First-principles data

- Sc₃₁RhAg₃₂ in Im3̄m: DFT-r2SCAN heat of formation -0.3 eV atom⁻¹
- La₃CdO in Imma: r²SCAN+rVV10 heat of formation -1.4 eV atom⁻¹
- Ba8Sr8Ca8Mo8O47S in Imm2: DFT-r2SCAN heat of formation -2.9 eV atom⁻¹
- AuInSe₂ in I4̄2m: r²SCAN+rVV10 heat of formation -0.4 eV atom⁻¹
- Ag₁₆Mg₇HgO₃₂ in I4̄, spin-paired calculation: DFT-r2SCAN heat of formation -0.8 eV atom⁻¹
- Ag₈Hg₄CoGe₃O₁₆ in C2: DFT-r2SCAN heat of formation -0.7 eV atom⁻¹
- cementite-type tricobalt carbide: DFT-r2SCAN heat of formation 0.2 eV atom⁻¹; vs measured: formation enthalpy 4 kcal/mol (298 K)
- Nd₃TaO₄Cl₆ in P6₃/m: r²SCAN+rVV10 heat of formation -3.1 eV atom⁻¹
- L12 TiZn₃, spin-paired calculation: DFT-r2SCAN heat of formation -0.2 eV atom⁻¹
- InSbS₂ in P2₁/m: r²SCAN+rVV10 heat of formation -0.5 eV atom⁻¹
- lithium niobate-type magnesium titanate: DFT-HSE06 heat of formation -3.1 eV atom⁻¹; vs measured: MgTiO3 (R-3): formation enthalpy -1570 kJ/mol (298 K, Kubaschewski's thermochemical tables)
- MgZnNiMnTi₄O₁₂ in P1: r²SCAN+U heat of formation -2.8 eV atom⁻¹
- Mn₁₆Rh₁₅GaSi₁₆ in Cm: DFT-r2SCAN heat of formation -0.7 eV atom⁻¹
- IrW₂₃N₄₈ in C222: DFT-r2SCAN heat of formation -0.2 eV atom⁻¹
- NbIr₈As₂₃ in Pm, spin-paired calculation: DFT-r2SCAN heat of formation -0.4 eV atom⁻¹
- Sr₃HgV₁₂O₃₂ in C2/m: r²SCAN+U heat of formation -2.5 eV atom⁻¹